First-principles data

Q: What does revTPSS give for PbSi₂CGe₂ [P3m1] (same cell size and shape as HfSi₂CGe₂)?
A: The DOS within ~0.2 eV of EF is 0.267 states/eV per atom.

Task: estimate the PBE+U result for CdNi₃Zn₄O₈ [P3m1].
Answer: largest on-site spin moment 1.790 μ_B

Task: estimate the DFT-PBE result for Ni₂PI [Pmn2₁].
Answer: DOS within ~0.2 eV of EF 0.603 states/eV per atom

Task: estimate the AM05 result for Cu₂InAlO₄ [C2/m].
Answer: CBM effective mass 0.52 m₀

Task: estimate the rVV10 result for Ge4S2TeSe [Pm].
Answer: cell length a 4.591 angstrom, cell length b 3.912 angstrom, cell length c 11.16 angstrom, D_calc 4.651 g/cm³, ⟨dNN⟩ 2.532 angstrom and conventional-cell β 90.14 °

Task: estimate the DFT (LDA) result for Ge2Si [Fm-3m] (on the lattice of Ni2Si).
Answer: DOS within ~0.2 eV of EF 0.341 states/eV per atom and Fermi velocity averaged over the Fermi surface 14.62 10⁵ m/s

Q: What does SevenNet-0 (machine-learned potential) give for MgCdZn₂S₄ [P3m1] (-2% (0001) biaxial strain)?
A: The E_strained − E_unstrained is 6.046 meV atom⁻¹ and the average in-plane stress (tensile positive) is -2.210 GPa.

Q: What does DFT-r2SCAN give for thorium titanate [C2/c] (+0.5% strain applied along the [010] axis)?
A: The maximum first-shell Ti–neighbour separation r_max is 2.024 angstrom and the mean strain normal to the load axis is -0.170 %.

Q: What does PBE+D3(BJ) give for hafnium trisulfide [P2₁/m] (-3% strain applied along the [001] axis)?
A: The E_strained − E_unstrained is 3.504 meV atom⁻¹ and the σ (uniaxial, tension positive) is -1.887 GPa.

Task: estimate the SCAN result for zinc-blende boron phosphide (+3% (001) biaxial strain).
Answer: calculated bandgap 0.95 eV
In the lab, unstrained BP (zinc blende, F-43m) shows a band gap of 2.0 eV.

Task: estimate the rev-vdW-DF2 result for W₄SeTe₇ [Pm].
Answer: volume 24.9 Å^3/atom

Task: estimate the SevenNet-l3i5 (machine-learned potential) result for aluminum nitride (remark: without LO-TO splitting).
Answer: highest optical phonon frequency at Γ 729 1/cm
Measurements on AlN (F-43m) find a highest zone-centre phonon of 646 cm⁻¹ (film, infrared spectroscopic ellipsometry).